rhombohedral RbYS2 [R-3m] by r2SCAN+rVV10 => volume 27.0 Å³/atom; vs experimental value: volume = 26.95 Å³/atom (302 K, diffraction)
cubic Sm3Ni3Sb4 [I-43d] by r2SCAN => shear modulus 34 GPa, Young's modulus 91 GPa
monoclinic Ba3Ca2Si2N6 [C2/c] by HSE06 => min[E_CB2(k) − E_CB1(k)] for k near the CBM (HSE06, up to 5 eV) 0.54 eV
monoclinic Y3AsTe2 [C2/m] by r2SCAN+rVV10 => net magnetization 0.00 Bohr magnetons per atom